Calculated properties

DFT (PBEsol) gives Ge substituting for Si in orthorhombic PtSi in Pnma (12.5% Ge) a near-Fermi-level density of states (DOS, window half-width ≈ 0.4 eV) of 0.243 states/eV per atom.

PW91 predicts that wurtzite GaAs (remark: doubtful: the gap is so narrow that the bands may be crossed or inverted) has a calculated direct gap Eg,dir of 0.117 eV. When GaAs (sphalerite, F-43m) is measured, the band gap is 1.42 eV (298 K).

DFT (PBEsol) gives the (010) ordered Hf0.5Ti0.5O2 surface in P2_1/m (5.5 Å film) (remark: doubtful: it includes the strain energy of another functional's geometry) a surface energy σ of 1.1 J/m².

DFT (PBE) gives Cu2O in Pn-3m a formation energy from the elements of -0.4 eV per atom. When it is measured, the formation enthalpy is -168.6 kJ/mol (cubic).

HSEsol predicts that a sheet of HfTiS4 in P2/m (1 layer) has a calculated direct gap Eg,dir of 1.090 eV.

DFT (PBEsol) predicts that the (11-20) surface of MgHgZnTe3 in P3m1 (6.7 Å film) has an average nearest-neighbor distance of 2.682 Å, a vertical distance between the film's topmost and bottommost nuclei of 5.099 Å and a shortest interatomic contact of 2.577 Å.

r2SCAN meta-GGA gives layered LiRhO2 a volume per atom of 9 Å^3/atom.

DFT (PBEsol) predicts that the (100) S1 Te8 surface in C2 (14.7 Å film) has an average nearest-neighbor distance of 2.729 Å, a vertical distance between the film's topmost and bottommost nuclei of 13.08 Å and a shortest interatomic contact of 2.415 Å.

MACE-MPA-0 (machine-learned potential) gives ordered Ge0.25Sn0.25Si0.5O2 in Immm a volume per atom of 10 Å^3/atom.

HSE06 hybrid DFT gives a neutral Se vacancy in a sheet of Hf1 Se2 (36-atom cell) a conduction band minimum below the vacuum level of 4.6 eV.

DFT (PBE) gives the (001) CrB-type CaSi surface (5.8 Å film) a near-Fermi-level density of states (DOS, window half-width ≈ 0.2 eV) of 1.089 states/eV per atom.

DFT (PBEsol) predicts that YCd2Si2 in P-3m1 has a volume per atom of 22 Å^3/atom.

DFT (PBEsol) predicts that the (110) L10 NiPd surface (3.8 Å film) has a surface energy σ of 2.1 J/m².

MACE-MPA-0 (machine-learned potential) predicts that ordered Ga0.8Al0.2P0.2As0.8 in I-4m2 has a volume per atom of 23 Å^3/atom.

DFT (PBEsol) gives Co1 Mo1 Si4 in Cmmm a magnetization M of 0.1 μB/atom.

PBE+rVV10L gives a two-dimensional structure of orthorhombic GeSe (4 layers) a calculated direct gap Eg,dir of 0.836 eV. Measurements on GeSe (Pnma) find a smallest direct gap of 1.52 eV (nanostructure, 4 layers, diffuse reflectance).